Calculated properties

PBEsol+DMFT run on orthorhombic Cr2OSBr2 (Pmmn), P = 1.5 GPa finished: largest lasting moment of a d shell in the paramagnet = 3.079 μB, largest instantaneous moment of a d shell = 3.256 μB
SevenNet-0 (machine-learned potential) run on monoclinic CoHf2Si2 (C2/m), +1.5% biaxial strain parallel to (001) finished: energy relative to the unstrained cell = 5.070 meV/atom, mean in-plane stress, positive in tension = 3.372 GPa
r²SCAN run on brownmillerite In2Sr2O5 finished: lattice constant a = 15.89 Å, lattice constant b = 6.079 Å, lattice constant c = 5.846 Å, density = 5.702 g/cm³, mean distance to the nearest neighbour = 2.169 Å, shortest distance from In to its first shell of neighbours = 2.030 Å [expt.: a = 15.84, b = 6.049, c = 5.81 Å (diffraction, on the paper's own axes)]
HSE run on hexagonal TiBi2CaO6 (P-6m2) finished: density = 6.689 g/cm³, mean distance to the nearest neighbour = 2.096 Å, lattice constant a = 3.733 Å, lattice constant c = 12.38 Å, mean distance from the Ti site to its 5 nearest neighbours = 2.017 Å
r²SCAN run on orthorhombic Sb2O2Se (Immm), P = 2 GPa finished: volume = 20 Å³/atom
MACE-MPA-0 (machine-learned potential) run on YNi4SnAl2 (R-3m) finished: volume = 16 Å³/atom
r2SCAN-L run on CdI2-type SiS2, P = 2 GPa finished: electron effective mass = 0.39 m_e
HSE run on tetragonal In2Ba3O6 (I4/mmm) finished: calculated band gap = 2.1 eV [expt.: band gap = 2.8 eV (tetragonal, powder)]
r²SCAN run on Ir3Co (I4/mmm), +2% uniaxial strain along [001] (remark: doubtful) finished: orbital moment of the most magnetic element = 0.042 μB, energy relative to the unstrained cell = 8.595 meV/atom, uniaxial stress, positive in tension = 6.102 GPa
LDA (VWN) run on trigonal GaPbPt4Y2 (P-3m1) finished: density of states within about 0.2 eV of the Fermi level = 0.562 states/eV per atom
HLE17 run on hexagonal NbNaS2 (P-6m2), -2% biaxial strain parallel to (0001) (remark: doubtful) finished: hole mass (harmonic mean over directions) = 0.898 m_e
r²SCAN run on NaCl-type CdS, P = 7.5 GPa finished: volume = 19 Å³/atom [expt.: CdS (F-43m) at ambient pressure: volume = 24.81 Å³/atom (diffraction)]
SevenNet-0 (machine-learned potential) run on Ta2RuPt (Cmmm) finished: formation energy = -0.5 eV/atom
HSE run on monoclinic Al2GaScN4 (C2/m) finished: electron effective mass = 0.48 m_e
r²SCAN run on UAsTe (P4/nmm) finished: bulk modulus = 68 GPa
r²SCAN run on orthorhombic Mo5NbTi (Fmm2) finished: density of states within about 0.2 eV of the Fermi level = 0.796 states/eV per atom
r²SCAN run on hexagonal Ga2NiHf6 (P-62m), [0001] axis strained uniaxially by -1.5% finished: volume = 19 Å³/atom
DSH run on BiFeO3 (P4mm), +3% uniaxial strain along [100] (remark: doubtful: the step to a band edge, which was taken from another method's bands, may not hold here) finished: calculated band gap = 3.3 eV
r²SCAN run on TaRh (Pmma) finished: density = 14.99 g/cm³, mean distance to the nearest neighbour = 2.743 Å, lattice constant a = 4.599 Å, lattice constant b = 2.818 Å, lattice constant c = 4.851 Å, mean distance from the Ta site to its 12 nearest neighbours = 2.825 Å
LDA run on Co5Fe3 (Cmmm) finished: magnetocrystalline anisotropy per volume (positive for an easy axis) = 0.066 MJ/m³, orbital moment of the most magnetic element = 0.055 μB, Poisson's ratio (Hill average) = 0.359, longitudinal speed of sound in a polycrystal = 6.265 km/s, transverse speed of sound in a polycrystal = 2.936 km/s, elastic Debye temperature = 450.2 K
LDA run on monoclinic SnGe5Se5Te (P2/m) (remark: doubtful: it includes the strain energy of another functional's geometry) finished: formation energy = -0.3 eV/atom
DD-PBE0 run on trigonal LaGeNbO6 (P-31c) finished: calculated smallest direct gap = 5.374 eV
MACE-MPA-0 (machine-learned potential) run on tetragonal Pd2Pt5Mg (I4/mmm) finished: bulk modulus = 188 GPa
MACE-MPA-0 (machine-learned potential) run on VMo2Si3C6 (P3m1) (remark: without LO-TO splitting) finished: highest zone-center phonon = 802 cm-1